With r²SCAN, we obtain for HgIn [R-3m] (-2.4% biaxial strain in the (0001) plane) (remark: doubtful: the k-mesh, or the interpolation on it, may be too coarse) an a of 3.600 Å, a c of 13.31 Å, a ρ of 10.52 g cm⁻³, a mean NN distance of 3.040 Å, a shortest center-to-vertex distance in the Hg coordination polyhedron of 3.040 Å and a largest Hg–ligand distance in the first coordination shell of 3.040 Å. Experiment gives unstrained HgIn (R-3m) a = 3.572, c = 13.168 Å (diffraction).

With PET-OMAD-S (machine-learned potential), we obtain for tetragonal Fe₂Si₃ [P-4c2, no. 116] (+2.25% (001) biaxial strain) an atomic volume of 12.0 Å³/atom.